First-principles data

[DFT (LDA)] alpha-MoSi2 (I4/mmm), neutral Mo vacancy, 27-atom cell, Mo-rich (remark: doubtful: it includes the strain energy of another functional's geometry): formation energy = 4.07 eV
[DFT (r2SCAN)] trigonal PtSe4Ta (P-3m1): density of states within about 0.4 eV of the Fermi level = 0.303 states/eV per atom
[DFT (PBE)] rhombohedral CNZr2 (R-3m), Hf dopant on a Zr site (HfZr), x_Hf = 7.14%: lattice constant a = 3.287 Å, lattice constant c = 16.14 Å, mean distance from the doped site to its 6 nearest neighbours = 2.304 Å, change in volume per atom = -0.276 %
[DFT (PBE)] rocksalt ITl: volume = 45.2 Å³ per atom [lab value: ITl (Pm-3m): volume 36.99 Å³/atom (diffraction)]
[DFT (r2SCAN)] HfTiZr2O8 (Fmm2), H substituting for O (4-fold site), 1 in 16: lattice constant a = 7.353 Å, lattice constant b = 6.905 Å, lattice constant c = 10.38 Å, mean distance from the doped site to its nearest neighbour = 1.901 Å, change in volume per atom = -0.316 %
[SevenNet-l3i5 (machine-learned potential)] C15 Al2Sc, neutral Al-on-Sc antisite (AlSc), Sc-rich environment, 24 atoms per supercell: formation energy = 2.36 eV
[PET-OMat-S (machine-learned potential)] monoclinic Cd2Pb2Se5Sn2Te (Cm): transverse speed of sound in a polycrystal = 1.560 km/s, elastic Debye temperature = 170.5 K
[DFT (PBEsol)] SSeTa, freestanding sheet: work function = 4.90 eV